Simulation summary

(110) Mn2CoZn surface (P4mm), film thickness 8.0 Å; MACE-MPA-0 (machine-learned potential); γ_surf 1.8 J/m²
(10-11) RaSb2O6 surface (P-31m), film thickness 11.0 Å; rMS-RPBEl; theoretical bandgap 2.9 eV
Cs2NiCl5 (I4mm); PET-OMat-S (machine-learned potential); volume per atom 35 Å³ per atom
PtSSe (P-3m1), 2D slab, 2L; HSE06+D3(BJ); theoretical bandgap 1.2 eV
Ca3PClIBr (Pmmm); DFT (PBEsol); m_e* 0.33 m0
BaCaMg (C2/m), Pb-for-Mg substitution, substitution level 1/12; r2SCAN+SOC (remark: doubtful: the average over energy may be far from the value at the Fermi level itself, and can even change the other way); near-Fermi-level density of states (DOS, window half-width ≈ 0.4 eV) 1.126 states/eV per atom
Nb2MoCu (P4/mmm), neutral Nb antisite on the Cu site, supercell of 32 atoms; r2SCAN+D3(BJ)-ATM; near-Fermi-level density of states (DOS, window half-width ≈ 0.4 eV) 0.734 states/eV per atom
(110) post-perovskite MgSiO3 surface, film thickness 10.3 Å; HSE06 hybrid DFT; γ_surf 1.5 J/m²
Ta2TiC2Si (I4mm), neutral vacant Ti site, 30-atom supercell, referenced to the pure elements; HSE06 hybrid DFT (remark: doubtful: it includes the strain energy of another functional's geometry); defect formation energy 7.1 eV
tilasite (CaMgAsO4F), Ge-for-As substitution, substitution level 1/4; HSE06 hybrid DFT; cell length a 6.763 Å; b-axis length 9.029 Å; lattice parameter c 7.152 Å; ⟨d_NN⟩ (dopant site, 4-fold coordination) 1.749 Å; ΔV_atom/V_atom 0.956 %
PdPt7Te12 (Pm); DFT (PBEsol); volume per atom 23 Å³ per atom
KFeFCl2 (P4/mmm); DFT (PBEsol); largest on-site spin moment 3.260 μB
Ag19AuSn8 (P1); HSE06 hybrid DFT; near-Fermi-level density of states (DOS, window half-width ≈ 0.4 eV) 0.263 states/eV per atom
tetragonal SrCuO2, Re-for-Sr substitution, substitution level 1/8; PET-OMat-S (machine-learned potential); substitution energy E_sub 4.8 eV
Y2PdGa2 (C2/m); r2SCAN+SOC; near-Fermi-level density of states (DOS, window half-width ≈ 0.4 eV) 0.635 states/eV per atom
Ga2Al2NP3 (P1), neutral vacant Ga site (next to 4 P), 32-atom supercell, referenced to the pure elements; WC (remark: doubtful: it includes the strain energy of another functional's geometry); defect formation energy 3.5 eV
Y2Sc4AsS5 (P1); DFT (PBEsol); formation enthalpy -2.0 eV/atom
Ta2Nb (I4/mmm); HSE06 hybrid DFT; theoretical bandgap 0.0 eV
La4RhIn (C2/c), (001) surface, 5.6 Å film; r2SCAN meta-GGA; work function φ 2.6 eV
Ti5In2 (C2/m), neutral vacant Ti site (site 2 of 3), supercell of 28 atoms, under titanium-rich conditions; HSE06 hybrid DFT (remark: doubtful: it includes the strain energy of another functional's geometry); defect formation energy 2.2 eV
HgZn2S3 (R3m); SevenNet-0 (machine-learned potential); formation enthalpy -0.5 eV/atom
CaMg5Y4 (P4/mmm); DFT (PBEsol); near-Fermi-level density of states (DOS, window half-width ≈ 0.4 eV) 1.003 states/eV per atom
La8Ir3PdAu4 (R-3m), neutral Pd-on-Au antisite (site 1 of 2), 32-atom cell, from the pure elements; PET-MAD-S 1.6 (machine-learned potential); defect formation energy 0.2 eV
La5Sn3Br (P6_3/mcm); r2SCAN meta-GGA; cell length a 9.720 Å; lattice parameter c 7.022 Å [experiment: a = 9.637, c = 6.931 Å]